Calculated properties

formula & symmetry & system & method & volume [Å³/atom] & experimental value \\
\hline
Zr2FeAu & Pmc21 & - & GGA-PBEsol & 17.9 & - \\
α-TiAu & - & biaxially strained by +2% in the (001) plane & GGA-PBEsol & 16.7 & unstrained TiAu (Pm-3m): volume 17.23 Å³/atom (diffraction) \\